First-principles data

DFT (r2SCAN) gives orthorhombic UCoBaS3 (Cmcm, orthorhombic) a nearest-neighbour bond length d(Co–S) of 2.32 Å, a nearest-neighbour bond length d(U–S) of 2.71 Å and a nearest-neighbour bond length d(Ba–S) of 3.16 Å.
r2SCAN+rVV10 predicts that SrAg2GeTe4 (I222) has a 4d orbital population per Ag atom (occupied states) of 9.9, a centre of gravity of the occupied Ag 4d states with respect to the Fermi energy of -4.64 eV, a 4s orbital population per Ge atom (occupied states) of 1.4, a centre of gravity of the occupied Ge 4s states with respect to the Fermi energy of -10.10 eV, a 4p orbital population per Ge atom (occupied states) of 2.5 and a 5s orbital population per Te atom (occupied states) of 1.8.
DFT (r2SCAN) predicts that GdAu2(SO4)4 (C2/m) has a nearest-neighbour bond length d(S–O) of 1.45 Å, a nearest-neighbour bond length d(Au–O) of 2.00 Å and a nearest-neighbour bond length d(Gd–O) of 2.41 Å.
r2SCAN+rVV10 shifted to the HSE06 gap predicts that Tl3Ce3ZrSe8 (R-3m) has a refractive index at 589 nm (E ⊥ c) of 2.75 and a refractive index along the c axis at 589 nm of 2.82.
DFT (r2SCAN) predicts that Ti2NbRh2Al5 (P4/mbm) has an interband part of Im ε(ω) at a photon energy of 3 eV of 14 and an interband part of Im ε(ω) at a photon energy of 5 eV of 11.
DFT (r2SCAN) predicts that SrPdAl4 (Cmcm) has an enthalpy of formation of -0.46 eV/atom.
r2SCAN+rVV10 predicts that orthorhombic Sn4Sb2TeSe (Fmm2, orthorhombic) has a bulk modulus B0 of 48 GPa.
r2SCAN+rVV10 shifted to the HSE06 gap gives monoclinic C7H6CuIN4 (C2, monoclinic) a photon energy at which the direct absorption coefficient reaches 1 μm⁻¹ of 2.97 eV, a calculated energy difference ΔE (absorption onset minus band gap) of 0.11 eV, a photon energy at which the direct absorption coefficient reaches 10 μm⁻¹ of 3.04 eV, an α_direct at λ = 589 nm of 0.00 per μm and an ideal solar conversion efficiency of a 0.5 micron thick PV cell without phonon-assisted absorption of 4.7 %.
DFT (r2SCAN) predicts that orthorhombic TiSc3N4 (Cmmm, orthorhombic) has a 3d orbital population per Sc atom (occupied states) of 1.5, a centre of gravity of the occupied Sc 3d states with respect to the Fermi energy of -4.01 eV, a 3d orbital population per Ti atom (occupied states) of 2.3, a centre of gravity of the occupied Ti 3d states with respect to the Fermi energy of -3.94 eV, a 2p orbital population per N atom (occupied states) of 4.2 and a centre of gravity of the occupied N 2p states with respect to the Fermi energy of -4.19 eV.
DFT (r2SCAN) predicts that monoclinic In7Pd4La3 (C2/m, monoclinic) has a stiffness coefficient c11 of 123 GPa, a stiffness coefficient c12 of 61.9 GPa, a stiffness coefficient c13 of 58.7 GPa, a stiffness coefficient c22 of 119 GPa, a stiffness coefficient c23 of 72.7 GPa and a stiffness coefficient c33 of 113 GPa.
DFT (r2SCAN) gives HoCo4B4 (P42/nmc) a Vzz(Co) of -1.92 ×10²¹ V/m², an EFG asymmetry parameter η at the Co site of 0.37, a magnitude of e²qQ/h at the Co site of 19.5 MHz, a highest Co NQR frequency of 4.13 MHz, a Vzz(B) of -0.54 ×10²¹ V/m² and an EFG asymmetry parameter η at the B site of 0.44.
DFT (r2SCAN) gives cubic RuCoTiSi (F-43m, cubic) a color coordinate L* of 74, an a* of -1, a CIE b* of -8 and a C* of 8.
DFT (r2SCAN) gives orthorhombic Au2PdMg5 (Pbam, orthorhombic) a DOS at EF of 0.34 per eV per atom.
DFT (r2SCAN) gives orthorhombic Zr3Sr4O10 (Pbca, orthorhombic) a cell volume per atom of 14.5 Å^3/atom.
DFT (r2SCAN) predicts that rhombohedral Co8MgLa3 (R3m, rhombohedral) has a Mg local moment of -0.06 μ_B.
DFT (r2SCAN) predicts that Mg3Ni2In7 (Cmmm) has a real part ε1 of the complex permittivity for 633 nm light of -18 and an Im(ε) at 633 nm of 22.
DFT (r2SCAN) gives orthorhombic GaNi2Er2 (Immm, orthorhombic) a volume-normalised absorption cross-section of a small spherical particle in water over 400–700 nm of 18 μm²/μm³ and a volume-normalised absorption cross-section of a small spherical particle in water over 700–1350 nm of 5.5 μm²/μm³.
DFT (r2SCAN) predicts that tetragonal Zn4Eu8Ba5O21 (I4/m, tetragonal) has a hydrostatic pressure coefficient of the energy gap of 5.0 meV/GPa, a calculated dE_g/d ln V of -0.61 eV, a calculated volume deformation potential of the minimum direct band gap of -0.61 eV, a normalized volume derivative of the magnetic moment, (V/M)(dM/dV) of 0.14 and a bulk modulus B of 121 GPa.
DFT (r2SCAN) predicts that orthorhombic PtHgMgO4 (Imma, orthorhombic) has a nearest-neighbour bond length d(Pt–O) of 2.03 Å, a nearest-neighbour bond length d(Mg–O) of 2.05 Å and a nearest-neighbour bond length d(Hg–O) of 2.14 Å.
DFT (r2SCAN) gives monoclinic GaZnPd2Mg (P2_1/m, monoclinic) an average atomic basin volume of magnesium from Bader analysis of 5.4 Å³, an average atomic basin volume of palladium from Bader analysis of 20.1 Å³, an average atomic basin volume of zinc from Bader analysis of 14.3 Å³ and an average atomic basin volume of gallium from Bader analysis of 15.0 Å³.
DFT (r2SCAN) predicts that Tb2Rh3Si5 (C2/c) has a 5d orbital population per Tb atom (occupied states) of 2.3, a centre of gravity of the occupied Tb 5d states with respect to the Fermi energy of -3.09 eV, a 4d orbital population per Rh atom (occupied states) of 8.4, a centre of gravity of the occupied Rh 4d states with respect to the Fermi energy of -3.61 eV, a 3p orbital population per Si atom (occupied states) of 2.7 and a centre of gravity of the occupied Si 3p states with respect to the Fermi energy of -4.13 eV.
r2SCAN+U shifted to the HSE06 gap predicts that orthorhombic VCaRbF6 (Imma, orthorhombic) has a real part of the refractive index for E ∥ a at 589 nm of 1.44, a refractive index at 589 nm for light polarized along b of 1.49 and a refractive index along the c axis at 589 nm of 1.49.
r2SCAN+rVV10 predicts that Sr3AlSb3 (Cmce) has a modulus of rigidity of 21.2 GPa, a modulus of elasticity in tension of 53.9 GPa, a Poisson's ratio σ of 0.27, a crystal density of 4.56 g/cm3, a bulk modulus B of 38.7 GPa and an elastic anisotropy (universal index) of 0.14. Measurements on Sr3AlSb3 (Cmce) find a density of 4.58 g/cm³ (theoretical density from unit cell) and a bulk modulus of 34.2 GPa (speed of sound).
DFT (r2SCAN) gives tetragonal Ga3V (I4/mmm, tetragonal) a real part ε1 of the complex permittivity for 633 nm light of 22 and an Im(ε) at 633 nm of 21.
DFT (r2SCAN) gives CaPb2PtO6 (Cmmm) a N(EF) with SOC of 0.12 per eV per atom.
DFT (r2SCAN) predicts that NaCuSnO3 (Pnma) has an average Na Bader charge of 0.88 e, an average Cu Bader charge of 0.53 e, an average Sn Bader charge of 2.50 e and an average O Bader charge of -1.30 e.
r2SCAN+rVV10 gives triclinic C7H7NO5S (P-1, triclinic) a cell volume per atom of 9.9 Å^3/atom. Measurements on it find a volume of 10.45 Å³/atom (130 K, diffraction).
DFT (r2SCAN) gives the 193Ir Mössbauer spectrum of Nb3Ru2Ir (Cmmm) a chemical isomer shift of Ir relative to iridium metal of 1.21 mm/s.
r2SCAN+rVV10 shifted to the HSE06 gap predicts that rhombohedral Cd3HgBr8 (R-3m, rhombohedral) has a refractive index in the long-wavelength limit of 2.04, a high-frequency dielectric constant ε∞ of 4.17, a refractive index at a wavelength of 589 nm of 2.11, a long-wavelength birefringence of 0.034, a 589 nm birefringence of 0.035 and an Abbe number Vd of 21.
DFT (r2SCAN) predicts that hexagonal U3NaO5S3 (P-62m, hexagonal) has an average atomic basin volume of sodium from Bader analysis of 8.4 Å³, an average atomic basin volume of uranium from Bader analysis of 16.1 Å³, an average atomic basin volume of oxygen from Bader analysis of 15.4 Å³ and an average atomic basin volume of sulfur from Bader analysis of 25.8 Å³.
DFT (r2SCAN) predicts that cubic RuHoBa2O6 (Fm-3m, cubic) has an average Ba Bader charge of 1.58 e, an average Ho Bader charge of 2.14 e, an average Ru Bader charge of 2.14 e and an average O Bader charge of -1.24 e.
DFT (r2SCAN) gives monoclinic Pd6Fe2Nb (C2/m, monoclinic) a calculated bandgap energy of 0.00 eV.